Calculated properties

Task: estimate the DFT-PBEsol result for AlPd2Sr2 [Fdd2].
Answer: volume 23.9 Å³ per atom
When it is measured, the volume is 24.52 Å³/atom (293 K, diffraction).

Task: estimate the PET-OMAD-S (machine-learned potential) result for a Zn substitutional on Ag (site 1 of 2) in Ag3PSe4 [I-42m] (site fraction 1/12).
Answer: substitution energy -0.34 eV

Task: estimate the DFT-r2SCAN result for a Cl substitutional on Br in Ca4N2BrI [R-3m] (site fraction 1/4).
Answer: lattice constant a 3.750 Å, lattice constant c 42.15 Å, mean distance from the doped site to its 6 nearest neighbours 3.045 Å and change in volume per atom -0.778 %

Q: What does DFT-r2SCAN give for the (11-20) surface of KScSe2 [R3m] (17.7 Å film)?
A: The surface energy is 0.53 J/m².

Task: estimate the DFT-HSE06 result for Ba4PI5 [C2/m].
Answer: lattice constant a 21.47 Å, lattice constant b 4.926 Å, lattice constant c 9.639 Å, density 4.114 g/cm³, mean distance to the nearest neighbour 3.365 Å and β of the conventional cell 105.8 °

Q: What does r2SCAN+SOC give for AgY2Mg(110) surface [P4/mmm] (t_film = 13.0 Å)?
A: The work function is 3.52 eV.

Task: estimate the PBEsol+DMFT result for the (001) surface of CoNi [Pnma] (9.9 Å film).
Answer: calculated band gap 0.00 eV

Q: What does HISS give for ZnPdZrMg [F-43m]?
A: The density of states within about 0.4 eV of the Fermi level is 0.396 states/eV per atom.

Q: What does GAM give for a neutral Zn vacancy in Pd8Zn2P [P4/mmm] (44-atom cell)?
A: The density of states within about 0.4 eV of the Fermi level is 0.683 states/eV per atom.

Q: What does PET-OMat-S (machine-learned potential) give for Sc3Rh2Ag [P4/mmm] (remark: without LO-TO splitting)?
A: The highest zone-center phonon is 295 cm⁻¹.

Q: What does DFT-r2SCAN give for C substituting for N (next to 4 Cr, 1 Mo and 1 Ta) in TaMo2CrN2 [P4mm] (1 in 8)?
A: The lattice constant a is 3.066 Å, the lattice constant c is 7.605 Å, the mean distance from the doped site to its 6 nearest neighbours is 2.139 Å and the change in volume per atom is 0.310 %.

Q: What does DFT-HSE06 give for the (11-20) surface of Ga3AlPSb3 [P3m1] (8.4 Å film)?
A: The calculated band gap is 1.51 eV.

Task: estimate the N12 result for AgRaPoF(100) surface [P4/nmm] (t_film = 4.7 Å).
Answer: calculated band gap 0.74 eV

Task: estimate the BEEF-vdW result for Ni4Pt7 [P-1].
Answer: calculated band gap 0.00 eV

Q: What does DFT-r2SCAN give for Al2Ga3InAs6 [P1]?
A: The lattice constant a is 5.740 Å, the lattice constant b is 7.021 Å and the lattice constant c is 8.130 Å.

Q: What does DFT-r2SCAN give for Sn4Ge3C [Cm]?
A: The volume is 25.2 Å³ per atom.